compound; symmetry; system; method; remark; result; experiment
Ta3Mo4Cr; P4/mmm; (110) surface, 8.9 Å film; HSE06; doubtful: it includes the strain energy of another functional's geometry; surface energy 2.98 J/m2; -
NiO2; P63mc; sheet, 1 layer; rVV10; doubtful: two programs disagree under rVV10; hole mass (harmonic mean over directions) 4.145 m_e; -
Fe3Sn; -; (10-10) film, about 9 Å thick; HSE03; -; calculated band gap 0.00 eV; -
HfO2; P42/nmc; Fe substituting for Hf, 12.5% Fe; PBEsol; -; "net spin moment of the cell 4 μB; largest spin moment on one atom 3.061 μB"; -
Mg3PdZn; -; film with its surfaces parallel to the (110) planes, thickness ≈ 9 Å, indices referred to the ordered cell; LDA; -; work function 3.11 eV; -
In2GaAl2Sb5; I-4m2; (100) surface, 8.9 Å film; MS0; -; ionization energy 4.76 eV; -
Ti2Rh; I4/mmm; Au substituting for Rh, 1 in 9; HSE06; -; density of states within about 0.4 eV of the Fermi level 0.393 states/eV per atom; -
Ta2NbRu; Fm-3m, cubic; (110)-oriented surface, film thickness 9.0 Å; SevenNet-0 (machine-learned potential); -; surface energy 2.16 J/m2; -
Mg2CdHgTe4; Amm2, orthorhombic; neutral lithium interstitial, supercell size: 32 atoms, reference: pure elements; r²SCAN; -; formation energy -0.19 eV; -
Ca2TiGeO6; I4/m, tetragonal; -; BLYP; -; calculated band gap 3.02 eV; -
NbFeSe2; P21/c, monoclinic; -; r²SCAN+D3(BJ); -; mean spacing of the layers 6.629 Å; -
rhombohedral KNbO3; R3m, rhombohedral; calcium dopant on a niobium site, 1/7 substitution; DD-RSH-CAM; -; "calculated gap between filled and empty levels 3.406 eV; net spin moment of the cell 3 μB; largest spin moment on one atom 0.845 μB"; -
YAuBi2; P4/mmm; neutral Au-on-Bi antisite, 32-atom cell, from the pure elements; r²SCAN; -; formation energy -0.33 eV; -
Zr3AlS; Cmcm, orthorhombic; -; PBEsol; -; density of states within about 0.4 eV of the Fermi level 0.711 states/eV per atom; -
Pb3SSe2; P21/m; neutral Pb vacancy (next to 3 S and 3 Se), 24-atom cell, from the pure elements; SevenNet-l3i5 (machine-learned potential); -; formation energy 1.62 eV; -
PdTi; P21/m, monoclinic; -; PBEsol; -; volume 15.1 Å³/atom; PdTi (Pm-3m): volume 16.08 Å³/atom (diffraction)
Y2NiZn; Fm-3m; (110) surface, 9.7 Å film; PBEsol; -; density of states within about 0.2 eV of the Fermi level 0.786 states/eV per atom; -
ErAu4; I4/m, tetragonal; (110)-oriented surface, film thickness 4.7 Å; PBEsol; -; net magnetic moment 0.51 μB/atom; -
CaCu6Si2; P4/mmm, tetragonal; neutral silicon on the copper site (6-fold site), supercell size: 36 atoms, reference: pure elements; HSE06; doubtful: it includes the strain energy of another functional's geometry; formation energy 0.05 eV; -
gamma′-Ni3Al; -; -; r²SCAN; -; "density of states within about 0.4 eV of the Fermi level 0.610 states/eV per atom; spin polarisation near the Fermi level -51.30 %; largest spin moment on one atom 0.349 μB"; ordered moment 0.075 μB (cubic Cu3Au type (L1_2), for Ni, magnetisation)
AgCoCl3; Cmc21, orthorhombic; 2D sheet, 1L; rVV10; not the ground state; ionization energy 6.34 eV; -
Zn2GaNO2; Cmc21, orthorhombic; cadmium dopant on a gallium site, 1/6 substitution; evGW0@r²SCAN; doubtful; "calculated widest gap near the Fermi level 0.831 eV; calculated gap between filled and empty levels 0.831 eV"; -
PbSnSe2; -; neutral selenium on the lead site in a sheet, 36-atom supercell; HSEsol; doubtful; ionization energy 6.09 eV; -
Y2Pt4Al3Ge; P-4m2, tetragonal; neutral aluminum-site vacancy (4-fold site), 30-atom supercell; r²SCAN; -; density of states within about 0.4 eV of the Fermi level 0.465 states/eV per atom; -
Ca4Al3Si; Pmm2, orthorhombic; -; HSE06; -; density of states within about 0.4 eV of the Fermi level 0.407 states/eV per atom; -
Na2TaNbO6; R3, rhombohedral; -; r²SCAN; -; mean electron effective mass 0.76 m_e; -
ordered W0.5Mo0.5Ge2; Cmmm, orthorhombic; (010)-oriented surface, film thickness 16.4 Å; vdW-DF3-opt2; -; density of states within about 0.2 eV of the Fermi level 0.577 states/eV per atom; -
ordered ReS0.5Te1.5; P-1, triclinic; phosphorus dopant on a sulfur site, 1/6 substitution; HSE06+D3(BJ); -; "calculated gap between filled and empty levels 0.000 eV; calculated widest gap near the Fermi level 0.539 eV"; -
Pb5S2SeTe2; C2/m, monoclinic; -; HSE06; -; volume 30.2 Å³/atom; -
Ti2Ir3Pt3; Pmmm; neutral Ti vacancy, 32-atom cell, from the pure elements; PET-OMat-S (machine-learned potential); -; formation energy 4.37 eV; -
Ba3SiO5; P-43m, cubic; bismuth dopant on a silicon site, 1/4 substitution; HSE06; -; substitution energy 8.42 eV; -
MgCd2S3; P-3m1, trigonal; (10-10)-oriented surface, film thickness 9.8 Å; HSE06; -; ionization energy 5.64 eV; -